{"compound": "SrRh2O4", "space_group": "Pmmn", "method": "r²SCAN", "bulk modulus K [GPa]": 136}
{"compound": "2H-BaMnO3", "space_group": "P63/mmc", "method": "r²SCAN", "bulk modulus K [GPa]": 94}
{"compound": "orthorhombic La3Al2Sn2", "space_group": "Immm", "method": "GGA-PBEsol", "bulk modulus K [GPa]": 62}
{"compound": "orthorhombic Nb2Al3", "space_group": "Fdd2", "method": "r²SCAN", "bulk modulus K [GPa]": 149}
{"compound": "trigonal In2Te", "space_group": "P-3m1", "method": "r²SCAN", "bulk modulus K [GPa]": 20}
{"compound": "rhombohedral Zr2Zn3Al", "space_group": "R-3m", "method": "r²SCAN+rVV10", "bulk modulus K [GPa]": 119}
{"compound": "ZnSc2Se4 spinel", "method": "r²SCAN", "bulk modulus K [GPa]": 69}
{"compound": "orthorhombic La2Cu2Ag", "space_group": "Cmmm", "method": "LDA", "bulk modulus K [GPa]": 71}
{"compound": "V20BeSi4C7", "space_group": "Cmm2", "method": "r²SCAN", "bulk modulus K [GPa]": 248}
{"compound": "melilite-type barium magnesium disilicate", "experiment": "Ba2MgSi2O7 (C2/c): bulk modulus 85 GPa (high-pressure synchrotron X-ray diffraction)", "method": "r²SCAN", "bulk modulus K [GPa]": 90}
{"compound": "monoclinic Fe8Co2Ge", "space_group": "C2/m", "method": "r²SCAN", "bulk modulus K [GPa]": 174}
{"compound": "trigonal MnCo3Ge2", "space_group": "P-3m1", "method": "r²SCAN", "bulk modulus K [GPa]": 193}
{"compound": "Hf6Pd7Al16", "space_group": "Fm-3m", "method": "r²SCAN", "bulk modulus K [GPa]": 143}
{"compound": "triclinic Ti2ON2", "space_group": "P1", "method": "r²SCAN", "bulk modulus K [GPa]": 231}
{"compound": "orthorhombic MgScCrS4", "space_group": "Imma", "method": "r²SCAN", "bulk modulus K [GPa]": 80}
{"compound": "Ge2SiSe6", "space_group": "I-42d", "method": "r²SCAN+rVV10", "bulk modulus K [GPa]": 25}